{"compound": "CoAl", "space_group": "R-3m, no. 166", "method": "PBE", "remark": "doubtful: it includes the strain energy of another functional's geometry", "E − E(Cm) [meV per atom]": 124.0}
{"compound": "Ti2VTa2C5", "space_group": "R-3m, no. 166", "system": "+3% (0001) biaxial strain", "method": "PBE", "electronic density of states near the Fermi level (within about 0.2 eV) [states/eV per atom]": 0.399, "strain energy Es [meV per atom]": 32.28, "average in-plane stress (σxx + σyy)/2 (tensile > 0) [GPa]": 15.86}
{"compound": "ordered In0.75Al0.25As", "space_group": "P3m1, no. 156", "method": "B3LYP", "calculated direct band gap [eV]": 1.192}
{"compound": "SrCaFeBiO6", "space_group": "F-43m, no. 216", "method": "MACE-MPA-0 (machine-learned potential)", "remark": "not the ground state", "cell volume per atom [A^3/atom]": 13.7}
{"compound": "Sn2HfZrO6", "space_group": "P4/mmm, no. 123", "method": "HSEsol", "calculated band-gap energy [eV]": 2.62}
{"compound": "NiP2", "space_group": "Pnnm, no. 58", "method": "PBE", "electronic density of states near the Fermi level (within about 0.2 eV) [states/eV per atom]": 0.269, "directionally averaged bare plasma frequency [eV]": 3.004, "directionally averaged resistivity–mean free path product [10⁻¹⁶ Ω m²]": 25.64}
{"compound": "wurtzite CdS", "system": "-2.4% (0001) biaxial strain", "method": "PBE", "cell volume per atom [A^3/atom]": 25.4, "measured": "unstrained CdS (P63mc): volume = 25.12 Å³/atom (diffraction)"}
{"compound": "Sn2SiGeO8", "space_group": "Pmmm, no. 47", "system": "-1% (001) biaxial strain", "method": "AM05", "hole eff. mass (directional harmonic avg.) [m₀]": 1.805, "strain energy Es [meV per atom]": 3.886, "average in-plane stress (σxx + σyy)/2 (tensile > 0) [GPa]": -5.889}
{"compound": "zinc-blende AlP", "space_group": "F-43m, no. 216", "method": "GLLB-SC", "hole eff. mass (directional harmonic avg.) [m₀]": 0.392}
{"compound": "Fe3Ni2", "space_group": "P4/mmm, no. 123", "system": "+2% (001) biaxial strain", "method": "PBEsol", "cell volume per atom [A^3/atom]": 11.0}
{"compound": "TiSe2", "space_group": "P42/nmc", "system": "at 2 GPa", "method": "r2SCAN", "cell volume per atom [A^3/atom]": 20.9, "measured": "TiSe2 (P-3m1) at ambient pressure: volume = 21.80 Å³/atom (diffraction)"}
{"compound": "YScInN3", "space_group": "I4mm", "system": "-2% biaxial strain in the (100) plane", "method": "PBEsol", "remark": "without LO-TO splitting", "maximum zone-center phonon frequency (no LO-TO splitting) [1/cm]": 610}
{"compound": "HfZrAs2P2", "space_group": "Pm, no. 6", "method": "PET-MAD-S 1.6 (machine-learned potential)", "E_form [eV/atom]": -0.95}
{"compound": "Ti2PtAg", "space_group": "P4/mmm, no. 123", "method": "RPBE", "remark": "doubtful", "avg. Fermi velocity vF [10⁵ m/s]": 2.752}
{"compound": "HfTa3Si4", "space_group": "Pm, no. 6", "method": "MS2", "remark": "doubtful: it includes the strain energy of another functional's geometry", "E_form [eV/atom]": -0.39}
{"compound": "TiSiO4", "space_group": "P21/c, no. 14", "system": "lattice parameters set to GeSiO4 values", "method": "PBE", "mean nearest-neighbour (NN) spacing [Å]": 1.785, "Ti-site bond length averaged over the 6 nearest neighbours [Å]": 1.930}
{"compound": "alpha-Na2MoO4", "method": "r2SCAN", "remark": "doubtful: it includes the strain energy of another functional's geometry", "E_form [eV/atom]": -2.25, "measured": "formation enthalpy = -1468.1 kJ/mol (298 K)"}
{"compound": "CoNiGeSi", "space_group": "Pmm2, no. 25", "system": "uniaxially strained by -1.5% along [100]", "method": "SevenNet-l3i5 (machine-learned potential)", "cell volume per atom [A^3/atom]": 12.3}
{"compound": "Mg3P2", "space_group": "Pn-3m, no. 224", "system": "+1.5% biaxial strain in (111), no Poisson relaxation", "method": "PBE", "strain energy Es [meV per atom]": 4.185, "average in-plane stress (σxx + σyy)/2 (tensile > 0) [GPa]": 1.984}
{"compound": "RuCo2PtAl4", "space_group": "Cmmm, no. 65", "system": "-1% (001) biaxial strain", "method": "PBEsol", "cell volume per atom [A^3/atom]": 12.3}
{"compound": "NiFe", "space_group": "Pm-3m", "method": "EAM (force field)", "cell volume per atom [A^3/atom]": 11.6, "measured": "NiFe (P4/mmm): volume = 11.49 Å³/atom (diffraction)"}
{"compound": "cuprite (Cu2O)", "system": "+1.2% (110) biaxial strain", "method": "r2SCAN", "hole eff. mass (directional harmonic avg.) [m₀]": 0.434, "strain energy Es [meV per atom]": 0.560, "average in-plane stress (σxx + σyy)/2 (tensile > 0) [GPa]": 0.550, "measured": "unstrained Cu2O (cuprite, Pn-3m): hole mass = 0.58 m_e"}
{"compound": "Ba2RuSnO6", "space_group": "Fm-3m, no. 225", "method": "PBEsol", "density [g/cm³]": 7.253, "mean nearest-neighbour (NN) spacing [Å]": 2.186, "lattice parameter a [Å]": 8.147, "Ba-site bond length averaged over the 8 nearest neighbours [Å]": 2.880}
{"compound": "LiHZnP2O7", "space_group": "P-1, no. 2", "method": "PBE", "density [g/cm³]": 3.197, "mean nearest-neighbour (NN) spacing [Å]": 1.534, "lattice parameter a [Å]": 6.414, "unit-cell parameter b [Å]": 6.421, "lattice constant c [Å]": 6.862, "Li-site bond length averaged over the 9 nearest neighbours [Å]": 2.477}